compound	symmetry	system	theory	remark	result	measured
Al3 Ti2 Zn1 (100)	Cmmm	3.8 Å film	HSE12s	-	work function 4.13 eV	-
Ba1 In2 Ir1	Cmcm	-	r2SCAN+D3(BJ)-ATM	-	volume 25.8 Å³/atom	volume = 25.71 Å³/atom (diffraction)
Bi2 Ni1 O6	Pnnm	neutral oxygen vacancy defect (site 1 of 2), 36-atom cell	DFT-PBEsol	-	density of states within about 0.4 eV of the Fermi level 0.278 states/eV per atom	-
SiAsS	P-1	sheet, 4 layers	HSE03	doubtful: the cell may not be fully relaxed	ionization energy 5.57 eV	-
Al7As2Sb5	Cm	neutral Al vacancy (site 2 of 7), 42-atom cell, from the pure elements	SevenNet-0 (machine-learned potential)	-	defect formation energy 1.57 eV	-
CsKTe3	Cmc21	-	DFT-PBEsol	doubtful	hole mass (harmonic mean over directions) 0.543 m_e	-
LuScS2Br2	-	Se substituting for Br (next to 2 Lu) in a sheet, 1 in 12	DFT (r2SCAN)	-	theoretical widest gap near the Fermi level 1.601 eV; theoretical gap between filled and empty levels 0.807 eV	-
Mo1 S2 Se6 W3	Cm	niobium on the tungsten site (next to 6 Se), 1 in 6	optB88-vdW	doubtful	net spin moment of the cell 0.001 μB; largest spin moment on one atom 0.000 μB	-
H6 Mg2 Ru1	Fm-3m	-	SCAN	doubtful: it includes the strain energy of another functional's geometry	energy of formation -0.43 eV/atom	-
Ag1 Ba1 O2	P4/mmm	neutral silver vacancy defect, 32-atom cell, from the pure elements	PET-MAD-S 1.6 (machine-learned potential)	-	defect formation energy 0.82 eV	-
Fe2 N1 Ni1 Zn1	P4/mmm	neutral nickel-on-zinc antisite defect, 30-atom cell	hybrid DFT (HSE06)	-	density of states within about 0.4 eV of the Fermi level 0.203 states/eV per atom; spin polarisation near the Fermi level -34.11 %; net spin moment of the cell 32.89 μB; largest spin moment on one atom 2.813 μB	-
Ag1 Mo5 (100)	P2/m	10.7 Å film	DFT (LDA)	-	density of states within about 0.2 eV of the Fermi level 0.795 states/eV per atom	-
Al1 Au2 Ba6 (100)	Fmmm	11.4 Å film	PET-OMAD-S (machine-learned potential)	-	surface energy 0.31 J/m2	-
As2 Ba1 Fe1 Mn1	I-4m2	-	DFT (r2SCAN)	-	volume 22.3 Å³/atom	-
Nb4 S4 Se1 Te3	Pm	-	HSE06+D3(BJ)	doubtful: it includes the strain energy of another functional's geometry	energy of formation -0.87 eV/atom	-
Al1 Sb1 Te3 (010)	P21/m	6.1 Å film	DFT (r2SCAN)	-	surface energy 0.24 J/m2	-